Computed values

r²SCAN run on orthorhombic TiNiSi (112) surface in Pnma, ISPIN = 1 finished: work function = 4.5 eV
r²SCAN run on CaYMn4Ge4 in P4/mmm finished: mean atomic volume = 18 Å³ per atom
r²SCAN run on Heusler Co2FeSn in Fm-3m finished: maximum local magnetic moment = 3.19 μ_B, magnetisation μ_0M = 1.32 T, modulus of the electron spin polarization P(E_F) = 100 %, ferromagnetic stabilization energy relative to the lowest competing magnetic order = 152.5 meV per magnetic atom; vs experiment: Co2FeSn (Fm-3m): saturation moment per atom = 1.295 μB (film, 5 K, magnetometry)
r²SCAN+rVV10 run on YV6Sn6 in P6/mmm finished: mean atomic volume = 18 Å³ per atom
r²SCAN run on Sr3Ti2O6 (103) surface in I4/mmm finished: surface formation energy = 1.1 J m-2
r²SCAN run on HfFe4Al8 in I4/mmm finished: ΔE_f = -0.4 eV per atom
r²SCAN run on MgPd4Au4 (411) surface in I4/mmm finished: work function = 4.9 eV
r²SCAN run on Sr2Ru3O10 in P-1 finished: K_0 = 76 GPa
full matrix elements in PBEsol, on HSE06's bands run on Cu2MgSiTe3S in Cm, carriers: electrons finished: electron mobility μ_e (full matrix elements) = 360 cm²/Vs
r²SCAN+rVV10 run on aluminium antimonide in F-43m finished: G = 32.3 GPa, elastic modulus = 81.5 GPa; vs experiment: shear modulus = 32.5 GPa (isotropic average), Young's modulus = 83 GPa (polycrystal, 298 K)
an optimally tuned hybrid (PBE-based) run on pentafluorophosphorane in P6_3/mmc finished: calculated difference between the minimum direct gap and the fundamental gap with the optimally tuned hybrid functional = 0.00 eV, optimally tuned short-range exact-exchange fraction = 56.1 %, spatial spread of the Wannier orbital on which the hybrid functional is tuned = 2.95 Å²
r²SCAN run on Ti10Sn3Sb3 in P-62m finished: net magnetization = 0.1 Bohr magnetons per atom
diffusion Monte Carlo on cohesion (with LDA's fixed nodes) run on Sr3Al2As4 in C2/c finished: DMC atomization energy per atom = 3.788 eV per atom
r²SCAN run on Nb2S in C2/m finished: ΔE_f = -0.8 eV per atom
r²SCAN run on Zn2AsI in I-42d finished: ΔE (α-NaFeO2 type − this phase) = 249 meV per atom
r²SCAN run on Cs3OCl in Pm-3m finished: net magnetization = 0.0 Bohr magnetons per atom
r²SCAN+rVV10 run on AsTeBr in C2/m, (20-1) surface finished: surface formation energy = 0.2 J m-2
AFQMC on cohesion (with the RPA's size correction) run on Ca2SF2 in P-3m1 finished: AFQMC atomization energy per atom = 5.144 eV per atom, correlation share of E_coh = 24 %
GGA-PBEsol run on LaNi2P2 in I4/mmm finished: ΔE_f = -1.1 eV per atom
GGA-PBEsol run on Zr5Ru19P12 in P-62m finished: ρ = 9.04 g/cm^3, energy relative to competing phases = -8 meV per atom, DOS at E_F = 0.50 per eV per atom
r²SCAN+rVV10 run on Rb2Te2 in Pbam finished: G = 11 GPa, elastic modulus = 27 GPa
r²SCAN+U run on AcVO4 in I4_1/amd finished: K_0 = 106 GPa
r²SCAN run on Fe2Co in I4/mmm finished: ΔE_f = -0.2 eV per atom
r²SCAN run on Co4AlGe3 (11-20) surface in R3 finished: surface formation energy = 1.6 J m-2